First-principles data

Compound  Space group  System  Functional  Volume [Å³ per atom]  experiment
In2Al5As4Bi3  R3m  [1-100] axis strained uniaxially by +1.6%  DFT-PBEsol  28.2  -
Mg7S2Se3Te2  R3m  -  DFT-PBEsol  26.9  -
Cu2CdSnS2Se2  C2  -  DFT-HSE06  23.1  -
CaAg2AlS4  I-42m  -  DFT-r2SCAN  20.8  -
Al2In2P3Sb  Pmm2  -  DFT-r2SCAN  25.0  -
ordered Zn0.25Cd0.75Te  Amm2  -  DFT-r2SCAN  33.5  -
LiAlTe2  I4/mcm  -  DFT (LDA)  25.3  -
CdMg2Te3  Imm2  -  DFT-r2SCAN  34.3  -
scheelite-type LuVO4  I41/a  -1.2% biaxial strain in the (110) plane  DFT-PBEsol  11.1  unstrained LuVO4 (I41/amd): volume = 12.80 Å³/atom (298 K, diffraction)
MgAg2SiS4  I-42m  -  DFT (LDA)  20.4  -
CaBiAsO6  P312  -  r²SCAN+D3(BJ)  12.9  -
KRb3Cl4F4  Amm2  -  DFT-r2SCAN  24.1  -